First-principles data

[LDA] L12 HfPt3 (Pm-3m): lowest optical phonon frequency at Γ (imaginary shown as negative) = 119.0 1/cm
[HSE06] ordered La2Se2.5S0.5 (P-1, No. 2): theoretical minimum direct band gap = 2.540 eV, direction-averaged hole mass mh (harmonic mean) = 0.897 m0
[AM05] CaZnVO4 (Imma, No. 74): net magnetization = 0.14 μ_B/atom
[r²SCAN] B-type Sc2O3 (C2/m), +1.5% uniaxial strain along [001] (remark: without LO-TO splitting): highest-frequency Γ mode without LO–TO splitting = 680 1/cm [observed: unstrained Sc2O3 (Ia-3): highest zone-centre phonon 669 cm⁻¹ (powder, Raman)]
[PET-OMat-S (machine-learned potential)] TaNb2As5 (Cmc21, No. 36): V/N = 20.0 Å³ per atom
[r2SCAN+SOC] Nb2W3Mo4 (P-3m1, No. 164), -1% biaxial strain in the (0001) plane: density of states within about 0.2 eV of the Fermi energy = 0.416 states/eV per atom
[WC] MoIr5 (Cmmm, No. 65), on the lattice of CrIr5: theoretical band gap = 0.00 eV
[GGA-PBEsol] A-type La2O3, +3% uniaxial strain along [11-20], other dimensions held: static dielectric constant = 32.0 [observed: unstrained La2O3 (P-3m1): static permittivity 30 (approximate value)]
[r²SCAN] Sr2GeSe3 (P-3m1, No. 164): density = 4.760 g/cc, mean NN distance = 3.016 angstrom, a-axis length = 4.310 angstrom, lattice constant c = 10.51 angstrom, mean bond length between the Ge site and its 6 nearest neighbours = 2.929 angstrom
[r²SCAN] C15 NbCo2, +1% biaxial strain in the (001) plane: density = 9.315 g/cc, mean NN distance = 2.491 angstrom, minimum first-shell distance around Nb = 2.752 angstrom, largest Nb–ligand distance in the first coordination shell = 2.901 angstrom, strain component in the direction normal to (001) = -0.889 %
[r2SCAN+rVV10] Ba4Zr3PbO12 (Im-3m, No. 229), -0.8% uniaxial strain along [111]: E_strained − E_unstrained = 0.655 meV atom⁻¹, σ (uniaxial, tension positive) = -1.760 GPa
[GGA-PBEsol] Mg2Zn2Se3S (C2): formation energy = -0.97 eV/atom
[GGA-PBEsol] Cu5InTe (P4/mmm, No. 123), on the lattice of Ni5InTe: phonon contribution to the basal-plane electrical resistivity at 300 K = 8.977 uOhm cm, e-ph resistivity at 300 K (I ∥ c) = 14.31 uOhm cm, electron-phonon coupling strength λ = 0.224, electronic mean free path ℓ at 300 K = 15.23 nm
[GAM] cubic BAs (F-43m), +2.25% shear strain between [110] and [001]: E_strained − E_unstrained = 3.444 meV atom⁻¹, τ = 3.566 GPa
[PET-OMat-S (machine-learned potential)] AgLi2PS4 (I-42m), +4.5% shear strain between [100] and [001]: E_strained − E_unstrained = 2.274 meV atom⁻¹, τ = 0.786 GPa
[r2SCAN+D3(BJ)] ordered Mg0.5Cd0.5Te (Pm, No. 6): mean clamped-ion dielectric constant = 5.922, directionally averaged long-wavelength refractive index = 2.434
[GGA-PBEsol] Hg2Zn3Se4Te (R3m, No. 160), at 8 GPa: V/N = 23.2 Å³ per atom
[SevenNet-l3i5 (machine-learned potential)] VNb2Rh3 (P4/mmm, No. 123), on the lattice of TaNb2Rh3: lowest optical phonon frequency at Γ (imaginary shown as negative) = 44.44 1/cm
[MACE-MPA-0 (machine-learned potential)] Sc4CuAgGa6 (Fmm2, No. 42): formation energy = -0.53 eV/atom
[LDA] LaIrAl6 (P4/mmm, No. 123): formation energy = -0.55 eV/atom
[GGA-PBEsol] Y2NBi (P4/nmm), +2% biaxial strain in the (110) plane: V/N = 23.5 Å³ per atom
[r2SCAN+rVV10] Ca2Pd3As (R-3m, No. 166): formation energy = -0.81 eV/atom
[vdW-DF2] La3AuGa2 (P4/mmm): formation energy = -0.67 eV/atom
[GGA-PBEsol] TiNbAl (P63/mmc, No. 194): theoretical band gap = 0.00 eV
[PET-OMat-S (machine-learned potential)] Th3P4-type Ti3N4 (remark: without LO-TO splitting): highest-frequency Γ mode without LO–TO splitting = 684 1/cm
[PET-MAD-S 1.6 (machine-learned potential)] BaThF6 (Fm-3m, No. 225): V/N = 28.2 Å³ per atom
[GGA-PBEsol] Y2ZnIn (P4/mmm), -2.4% uniaxial strain along [001] (remark: without LO-TO splitting): highest-frequency Γ mode without LO–TO splitting = 162 1/cm
[SevenNet-0 (machine-learned potential)] InGa3PAs3 (Amm2, No. 38): lowest optical phonon frequency at Γ (imaginary shown as negative) = 53.43 1/cm
[HSE06] Ti2IrCu5 (C222): theoretical band gap = 0.00 eV
[HSE06] full-Heusler HfRu2Sn (remark: doubtful): theoretical band gap = 0.38 eV
[HSEsol] FePt2Ni (P4/mmm, No. 123): lowest optical phonon frequency at Γ (imaginary shown as negative) = 108.5 1/cm
[HISS] SbRuO3 (R3c, No. 161) (remark: doubtful: it relaxed to a cell whose proportions differ from the given one's by over 8%): theoretical band gap = 0.00 eV